First-principles data

At the DFT (PBE) level, Cs$_{2}$TlBiCl$_{6}$ (No. 225) (cell parameters taken from Cs$_{2}$TlBiBr$_{6}$) shows a mean nearest-neighbor separation of 3.122 angstrom and a mean bond length between the Cl site and its 2 nearest neighbours of 3.024 angstrom.

At the optB88-vdW level, CdZnNb$_{2}$S$_{7}$ (No. 5) (under biaxial strain of +1.5% in the (001) plane) shows an orientationally averaged effective hole mass (harmonic average) of 0.538 m_0.

According to DFT (PBEsol), AlLuO3 (P3m1) has a cell volume per atom of 11.4 Å3/atom.

At the DFT (PBE) level, HfTiMo$_{2}$ (No. 10) (at 4.5 GPa) shows a cell volume per atom of 16.8 Å3/atom.

According to MACE-MPA-0 (machine-learned potential), ZrVN$_{2}$ (No. 166) has a cell volume per atom of 10.4 Å3/atom.

At the GW (G0W0 from PBE) level, carbon (No. 227) (under biaxial strain of +2% in the (110) plane) shows a computed E$_{gap}$ of 5.27 eV. As measured, unstrained C (diamond II, Fd-3m) has a band gap of 5.47 eV.

At the DFT (PBEsol) level, InAlSb$_{2}$ (No. 31) ((100) biaxial strain, ε$_{∥}$ = +1.5%, ε$_{⊥}$ = 0) shows a mean nearest-neighbor separation of 2.727 angstrom, a minimum distance from In to its nearest neighbors of 2.816 angstrom and a longest In–X distance (X = first-shell neighbor) of 2.853 angstrom.

At the PET-OMAD-S (machine-learned potential) level, a 2D sheet of SrBi$_{2}$O$_{4}$ (biaxially strained in plane by +1.5%) shows a strain energy per atom of 1.566 meV atom⁻¹ and an average in-plane stress (tensile positive) of 0.899 N/m.

At the HSE03 level, c-hafnia shows a computed E$_{gap}$ of 5.24 eV. In the lab, HfO2 (phase not stated) shows a band gap of 6.0 eV (gate oxide).

According to DFT-LDA, In$_{2}$GaAlN$_{4}$ (No. 6) (+1% uniaxial deformation along [010]) has a cell volume per atom of 13.0 Å3/atom.

At the DFT (r2SCAN) level, zirconium orthosilicate (No. 65) shows a computed E$_{gap}$ of 2.03 eV. Experiment gives ZrSiO4 (I41/amd) a band gap of 7.1 eV (estimate from synchrotron-excited luminescence spectra).

According to DFT (PBE), Lu$_{3}$PtNi$_{3}$Cd$_{8}$ (No. 225) has an E$_{form}$ of -0.27 eV per atom.

According to DFT (PBEsol), SnGeO4 (Cmmm) (+0.75% shear strain between [100] and [001]) has a lowest zone-centre optic mode frequency (negative when imaginary) of 114.4 cm^-1.

According to PET-OMat-S (machine-learned potential), Mn$_{3}$S$_{4}$ (No. 227) (remark: not the ground state) has a Hill-averaged shear modulus G$_{H}$ of 22.41 GPa, a Hill Young's modulus E$_{H}$ of 50.16 GPa, an elastic tensor component C$_{11}$ of 33.16 GPa, an elastic tensor component C$_{12}$ of 16.34 GPa, an elastic tensor component C$_{44}$ of 42.14 GPa and a Poisson's ratio (Hill) of 0.119.

According to DFT (PBE), tantala (No. 65) (-1.5% uniaxial deformation along [100]) has a longest Ta–X distance (X = first-shell neighbor) of 2.245 angstrom and an avg. transverse strain ε$_{T}$ of 0.452 %.

According to AM05, orthorhombic perovskite BTO (under biaxial strain of -2.4% in the (001) plane) has a strain energy per atom of 16.64 meV atom⁻¹ and a mean biaxial stress (tension positive) of -9.021 GPa.